First-principles data

## Sc8MgC5 (space group C2/m)
r2SCAN results
mean atomic volume: 16.8 Å³ per atom

## K6Tl3Cl14 (space group P3)
r²SCAN+rVV10 results
mean atomic volume: 29.4 Å³ per atom

## LaCuSn3 (space group Cmmm)
r2SCAN results
mean atomic volume: 25.4 Å³ per atom

## Zr4Co7Si6 (space group Im-3m)
r2SCAN results
mean atomic volume: 13.4 Å³ per atom

## Nb5SnB2 (space group I4/mcm)
r2SCAN results
mean atomic volume: 15.4 Å³ per atom

## WCo3 (space group Pm-3m)
r2SCAN results
mean atomic volume: 11.3 Å³ per atom
measured: WCo3 (P63/mmc): volume = 11.69 Å³/atom (diffraction)

## Cd2Cr2O7 (space group P-1)
r²SCAN+U results
mean atomic volume: 12.8 Å³ per atom

## VFe6Rh (space group P4/mmm)
r2SCAN results
mean atomic volume: 12.4 Å³ per atom

## In4GaBi3 (space group C2/m)
r²SCAN+rVV10 results
mean atomic volume: 28.0 Å³ per atom

## Y2Zn3Sn (space group Fmmm)
r2SCAN results
mean atomic volume: 21.3 Å³ per atom

## Tl3MnSb2S6 (space group P-1)
r2SCAN results
mean atomic volume: 25.1 Å³ per atom

## Rb2AuF5 (space group P4/mmm)
r2SCAN results
mean atomic volume: 20.5 Å³ per atom